Computed values

Task: estimate the HISS result for Al$_{6}$Ga$_{2}$Ru (space group P$\bar{6}$2m, #189).
Answer: density of states within about 0.2 eV of the Fermi energy 0.192 states/eV per atom

Q: What does DFT (PBEsol) give for Ni$_{2}$PdVGe$_{2}$ (space group P4mm, #99) (15 GPa) (remark: without LO-TO splitting)?
A: The highest optical phonon frequency at Γ is 341 1/cm.

Q: What does DFT (PBEsol) give for ordered In$_{0.5}$Ga$_{0.5}$Bi (space group P$\bar{4}$m2, #115)?
A: The density of states within about 0.2 eV of the Fermi energy is 0.119 states/eV per atom.

Task: estimate the DFT (PBEsol) result for ZnAu$_{3}$Sc$_{2}$Mg$_{2}$ (space group P$\bar{4}$m2, #115).
Answer: resistivity ρ at 300 K 17.9 uOhm cm

Q: What does evGW@r2SCAN give for cubic BaF$_{2}$ (space group Fm$\bar{3}$m, #225) (-1.6% equibiaxial strain in (110))?
A: The theoretical E$_{g}$ is 10.98 eV.
Measurements on unstrained BaF2 (Fm-3m) find a band gap of 10.5 eV.

Task: estimate the vdW-DF-cx result for CsCl-type RuTi.
Answer: atomic volume 14.3 A^3/atom
In the lab, it shows a volume of 14.42 Å³/atom (diffraction).

Q: What does DFT (PBEsol) give for ordered Sn$_{0.4}$Si$_{0.1}$Ge$_{0.5}$ (space group Imm2, #44)?
A: The Vickers hardness (empirical model) is 4.717 GPa, the longitudinal wave velocity of the polycrystalline aggregate is 4.277 km s⁻¹, the polycrystalline transverse sound velocity is 2.423 km s⁻¹ and the elastic Debye temperature θ$_{D}$ is 267.3 K.

Q: What does PET-MAD-S 1.6 (machine-learned potential) give for Hf2Ge (space group I4/mcm) (+0.5% uniaxial strain along [110])?
A: The lowest Γ-point phonon frequency excluding acoustic modes (imaginary reported as negative) is 82.34 1/cm.

Q: What does r2SCAN meta-GGA give for orthorhombic SnZnN$_{2}$ (space group Pna2$_{1}$, #33)?
A: The max. Γ phonon freq. (computed cell) is 666.9 1/cm.

Task: estimate the DFT (PBEsol) result for Ca2SSe (space group P4/mmm) (on the lattice of Sr2SSe).
Answer: theoretical E$_{g}$ (direct) 2.341 eV

Task: estimate the DFT (PBEsol) result for D019 GaFe$_{3}$ (space group P6$_{3}$/mmc, #194) (+0.8% equibiaxial strain in (10$\bar{1}$0)).
Answer: lowest Γ-point phonon frequency excluding acoustic modes (imaginary reported as negative) 137.2 1/cm

Q: What does DFT (PBEsol) give for ordered Cd$_{0.25}$Mg$_{0.75}$S (space group R$\bar{3}$m, #166)?
A: The theoretical E$_{g}$ is 1.79 eV.

Q: What does HSE06 hybrid DFT give for RuMo$_{3}$CN$_{3}$ (space group Pm, #6)?
A: The theoretical E$_{g}$ is 0.00 eV.

Q: What does HSE06 hybrid DFT give for CaMg3Se4 (space group Cm)?
A: The theoretical E$_{g}$ is 3.48 eV.

Task: estimate the HSE06 hybrid DFT result for Co$_{2}$YP$_{2}$ (space group I4/mmm, #139) (ε$_{biax}$ = -2.4% in the (100) plane, all other strains zero).
Answer: total magnetic moment per atom 0.35 Bohr magnetons per atom

Q: What does MACE-MPA-0 (machine-learned potential) give for Sc$_{3}$O$_{4}$Br (space group P4/mmm, #123)?
A: The atomic volume is 14.6 A^3/atom.

Q: What does optB88-vdW give for Cd$_{2}$K$_{2}$SSe$_{2}$ (space group C2/m, #12)?
A: The formation energy per atom is -1.04 eV per atom.

Task: estimate the vdW-DF-C09 result for GaPtSr (space group P$\bar{6}$m2, #187).
Answer: lowest Γ-point phonon frequency excluding acoustic modes (imaginary reported as negative) 83.15 1/cm

Task: estimate the DFT (PBEsol) result for WAl$_{2}$O$_{6}$ (space group P$\bar{3}$1m, #162) (ε$_{biax}$ = -3.6% in the (0001) plane, all other strains zero) (remark: without LO-TO splitting).
Answer: highest optical phonon frequency at Γ 942 1/cm

Task: estimate the DFT (PBEsol) result for LiHSe (space group Cc) (-0.8% uniaxial strain along [001]).
Answer: atomic volume 17.4 A^3/atom

Task: estimate the r2SCAN meta-GGA result for Pt2RhAl (space group P4/mmm).
Answer: density of states within about 0.2 eV of the Fermi energy 0.629 states/eV per atom and mean carrier speed at the Fermi energy 5.225 10⁵ m/s

Task: estimate the BEEF-vdW result for ordered LaTe$_{0.5}$S$_{0.5}$ (space group P6$_{3}$/mmc, #194) (remark: without LO-TO splitting).
Answer: highest optical phonon frequency at Γ 257 1/cm

Task: estimate the DFT (PBEsol) result for Ga3AlPSb3 (space group Pmm2).
Answer: atomic volume 26.3 A^3/atom

Task: estimate the r2SCAN-L result for Co$_{3}$Mn$_{3}$Zr$_{3}$Si$_{2}$Ge (space group Imm2, #44) (remark: doubtful: it includes the strain energy of another functional's geometry).
Answer: enthalpy of mixing ΔH$_{mix}$ from the F$\bar{4}$3m end members ZrMnCoGe and ZrMnCoSi 0.361 meV per atom

Task: estimate the HSE06 hybrid DFT result for GaKGe (space group P6$_{3}$/mmc, #194).
Answer: formation energy per atom -0.22 eV per atom

Task: estimate the DD-r2SCANH result for Al$_{6}$PAs$_{5}$ (space group C222, #21).
Answer: theoretical E$_{g}$ (direct) 2.280 eV

Task: estimate the DFT-LDA result for Al$_{4}$ZnAu (space group I4$_{1}$/amd, #141).
Answer: density of states within about 0.4 eV of the Fermi energy 0.234 states/eV per atom

Task: estimate the HSE06 hybrid DFT result for monoclinic Ga$_{2}$O$_{3}$.
Answer: theoretical E$_{g}$ 4.11 eV
Measurements on it find a band gap of 4.9 eV (bulk).

Q: What does r2SCAN meta-GGA give for Pb$_{5}$MgSSe$_{5}$ (space group P2/m, #10) (ε$_{biax}$ = +4.5% in the (001) plane, all other strains zero)?
A: The theoretical E$_{g}$ is 0.89 eV.

Q: What does PET-OMAD-S (machine-learned potential) give for C$_{5}$Si$_{3}$ (space group Amm2, #38)?
A: The atomic volume is 9.7 A^3/atom.

Q: What does DFT (PBEsol) give for AuNi$_{4}$ (space group R$\bar{3}$m, #166)?
A: The atomic volume is 12.0 A^3/atom.

Task: estimate the HSE06 hybrid DFT result for HgRh$_{2}$Ca$_{2}$ (space group Immm, #71).
Answer: density of states within about 0.2 eV of the Fermi energy 0.411 states/eV per atom